We ran MS2 on cubic Na2O (Fm-3m, no. 225) and found that its V/N is 14 Å3/atom. When it is measured, the volume is 14.25 Å³/atom (diffraction). We ran PBE+D3 on ZrO2 (P42/nmc) and found that its theoretical minimum direct band gap is 4.16 eV. In the lab, ZrO2 (tetragonal, P42/nmc) shows a smallest direct gap of 5.87 eV (film, nanostructure, 5 nm layers in Al2O3 nanolaminate, Al2O3 absorption subtracted, optical transmission and reflection). We ran HSE06 on full-Heusler MnCo2Si and found that its unit-cell parameter a is 5.601 Å. In the lab, it shows a = 5.64 Å (L2_1 Heusler, powder X-ray diffraction). When wurtzite InN is calculated with PBE+D3, the longitudinal sound speed is 5.40 km s⁻¹, the transverse sound speed cT is 2.78 km s⁻¹ and the TD is 369 K. When InN (P63mc) is measured, the Debye temperature is 660 K (wurtzite, calorimetric, calorimetry). We ran BLYP on tetragonal BiOCl (P4/nmm, no. 129) (remark: it relaxed far from the starting structure) and found that its V/N is 33 Å3/atom. Measurements on it find a volume of 18.52 Å³/atom (diffraction). When orthorhombic ScPrO3 (Pnma, no. 62) is calculated with LDA, the heat of formation is -3.8 eV/atom. When Na2ZnGe2Se6 (I4/mcm) is calculated with vdW-DF2, the theoretical bandgap energy is 1.1 eV. In the lab, Na2ZnGe2Se6 (tetragonal) shows a band gap of 2.36 eV. We ran PBEsol on green phase CuY2BaO5 and found that its unit-cell parameter a is 12.074 Å, its b is 5.619 Å and its length of lattice vector c is 7.103 Å. Experimentally, it has a = 12.188, b = 5.662, c = 7.132 Å (diffraction, on the paper's own axes). We ran AM05 on tetragonal WSi2 (I4/mmm) and found that its G_iso is 205 GPa, its polycrystalline Young's modulus E is 479 GPa, its polycrystalline Poisson's ratio ν is 0.167, its elastic constant C11 is 451 GPa, its elastic constant C12 is 134 GPa and its elastic constant C13 is 104 GPa. In experiments on it, the shear modulus is 204 GPa, the Young's modulus is 467.9 GPa, the Poisson's ratio is 0.15 (single crystal, ultrasonic pulse echo at room temperature), the C11 is 442.8 GPa, the C12 is 121.7 GPa and the C13 is 81 GPa. We ran BEEF-vdW on orthorhombic Er2Ba3P4S16 (Pbcn, no. 60) (remark: 4f levels left out) and found that its theoretical bandgap energy is 2.5 eV. We ran optB88-vdW on Ti2GaN (P63/mmc) and found that its elastic constant C33 is 278 GPa, its elastic constant C44 is 120 GPa and its elastic constant C66 is 108 GPa. When cubic RuSe2 (Pa-3, no. 205) is calculated with rVV10, the V/N is 19 Å3/atom. In experiments on it, the volume is 17.41 Å³/atom (diffraction). When triclinic WCuO4 is calculated with PBE+D3, the G_iso is 50.9 GPa, the polycrystalline Young's modulus E is 131 GPa, the polycrystalline Poisson's ratio ν is 0.287, the elastic constant C11 is 168 GPa, the elastic constant C12 is 99.5 GPa and the elastic constant C13 is 94.7 GPa. We ran HSE06+D3 on tetragonal La2O2Te (I4/mmm, no. 139) and found that its heat of formation is -3.3 eV/atom. When tetragonal scheelite BiVO4 (I41/a) is calculated with r²SCAN0, the V/N is 12 Å3/atom. Experiment gives BiVO4 (Pbcn) a volume of 13.44 Å³/atom (diffraction). When orthorhombic LiClO4 (Pnma, no. 62) is calculated with SCAN, the unit-cell parameter a is 8.621 Å, the b is 6.742 Å and the length of lattice vector c is 4.801 Å. In experiments on LiClO4 (Pnma), a = 8.645, b = 6.851, c = 4.825 Å (173 K, diffraction, on the paper's own axes).